zincblende indium phosphide in F-43m, +1% (001) biaxial strain
functional: GFN1-xTB (tight binding)
volume: 26.9 Å³/atom
experiment: unstrained InP (F-43m): volume = 25.03 Å³/atom (diffraction)

orthorhombic PdCoGeSi in Pmn2<sub>1</sub>
functional: PET-OMat-S (machine-learned potential)
lowest optical phonon at the zone centre (negative if imaginary): 97.74 cm⁻¹

TiReS<sub>4</sub>, isolated sheet, isotropic in-plane strain of -0.75%
functional: GGA-PBE
density of states within about 0.2 eV of the Fermi level: 0.317 states/eV per atom
energy relative to the unstrained cell: 1.627 meV/atom
mean in-plane stress, positive in tension: -1.093 N/m

rhombohedral ordered Mg<sub>0.5</sub>Cd<sub>0.5</sub>Ge<sub>0.5</sub>Si<sub>0.5</sub>O<sub>3</sub> in R3, under biaxial strain of +3% in the (0001) plane, other dimensions fixed
functional: r²SCAN
calculated band gap: 3.24 eV

rhombohedral HfTaCSi in R3m
functional: GGA-PBE
density of states within about 0.2 eV of the Fermi level: 0.603 states/eV per atom
mean Fermi velocity: 4.274 10⁵ m/s

cubic Sn<sub>3</sub>Sb<sub>2</sub> in Pn-3m, +2% (001) biaxial strain
functional: PET-OMat-S (machine-learned potential)
energy relative to the unstrained cell: 1.935 meV/atom
mean in-plane stress, positive in tension: 0.303 GPa

monoclinic TaVF in Cm, +1% (001) biaxial strain
functional: DFT-LDA
lattice constant a: 4.417 Å
lattice constant b: 3.089 Å
lattice constant c: 5.784 Å
density: 10.62 g/cm³
mean distance to the nearest neighbour: 2.111 Å
shortest distance from V to its first shell of neighbours: 2.029 Å

K2MgHfO4 in C2/m, +2% uniaxial strain along [001], other dimensions held
functional: GGA-PBEsol
remark: doubtful
hole mass (harmonic mean over directions): 2.012 m_e

CoSb3 in Im-3
functional: GGA-PBEsol
bulk modulus: 97 GPa
experiment: bulk modulus = 81 GPa (skutterudite)

ScCdInO4 in Imma, +3% uniaxial strain along [100], other dimensions held
functional: r²SCAN
hole mass (harmonic mean over directions): 2.034 m_e

cubic Ni<sub>2</sub>MgGe in Fm-3m, keeping the Ni<sub>2</sub>MgSn lattice
functional: MACE-MPA-0 (machine-learned potential)
elastic constant C11: 76.35 GPa
elastic constant C12: 55.18 GPa
elastic constant C44: -30.54 GPa

orthorhombic CuZn<sub>6</sub>O<sub>7</sub> in Imm2
functional: DFT-LDA
largest spin moment on one atom: 0.001 μB

body-centered cubic niobium
functional: GGA-PBEsol
volume: 17.5 Å³/atom
experiment: volume = 18.07 Å³/atom (diffraction)

tetragonal BaMg<sub>4</sub> in I4/mmm, keeping the BaAl<sub>4</sub> lattice
functional: GGA-PBE
density of states within about 0.2 eV of the Fermi level: 0.928 states/eV per atom

monoclinic CSi<sub>2</sub>O<sub>6</sub> in C2
functional: GGA-PBEsol
calculated smallest direct gap: 6.291 eV

rhombohedral LaYAl<sub>2</sub>O<sub>6</sub> in R32
functional: GGA-PBE
mean electron mass: 1.28 m_e